Simulation summary

- Cs2SnO2 (space group P-1): MACE-MPA-0 (machine-learned potential) volume 29.6 Å³/atom
- NdPd2Pb2 (space group I4/mmm): r2SCAN meta-GGA (remark: not the ground state; doubtful) formation energy -0.53 eV atom⁻¹
- H4Hg2N2BrCl (space group Pmm2): HSE06 hybrid DFT a 4.506 Å, b 6.864 Å, unit-cell parameter c 5.320 Å, ρ_calc 5.536 g cm⁻³, mean nearest-neighbour (NN) spacing 1.526 Å, shortest center-to-vertex distance in the H coordination polyhedron 1.022 Å
- Hf3Nb2Se9Te (space group P3m1), keeping the Hf3V2Se9Te lattice: r2SCAN+rVV10 mean density of states in a window of roughly ±0.4 eV centred on E_F 0.318 states/eV per atom
- WRu3 (space group Imm2): r2SCAN meta-GGA ρ_calc 14.30 g cm⁻³, mean nearest-neighbour (NN) spacing 2.669 Å, a 2.747 Å, b 8.686 Å, unit-cell parameter c 4.741 Å, average nearest-neighbor distance at the 12-coordinate W site 2.716 Å
- Ti2MoGe6 (space group C222), +1% biaxial strain in the (001) plane: HSE06 hybrid DFT mean density of states in a window of roughly ±0.2 eV centred on E_F 0.239 states/eV per atom, strain energy 3.027 meV atom⁻¹, mean in-plane stress (negative in compression) 3.110 GPa
- ordered Sn0.25Ge0.75Te (space group Pmmm): DFT (PBEsol) volume 27.1 Å³/atom
- ordered AlAs0.8Sb0.2 (space group I-4), +1.5% [001] uniaxial strain: MS2 calculated electronic band gap 1.63 eV
- C6H5IN2 (space group P-1): HSE06+D3(BJ) (remark: doubtful) electron effective mass 4.00 mₑ
- SiC (space group Cm): DFT-LDA calculated electronic band gap 0.00 eV [lab value: SiC (P63mc): band gap 3.33 eV (optical)]
- CrAu3 (space group Pm-3m), moments aligned ↑↑↓: MS0 mean density of states in a window of roughly ±0.4 eV centred on E_F 0.404 states/eV per atom, spin polarisation in the vicinity of the Fermi level 2.86 %, largest on-site spin moment 3.868 Bohr magnetons, total energy with respect to the solution started from parallel spins 33.54 meV per Cr atom
- LiTaRhTl (space group F-43m): PET-OMat-S+D3(BJ) (machine-learned potential) longitudinal sound speed in the polycrystalline material 4.280 km/s, aggregate shear-wave velocity V_S 2.191 km/s, elastic Debye temperature θ_D 291.6 K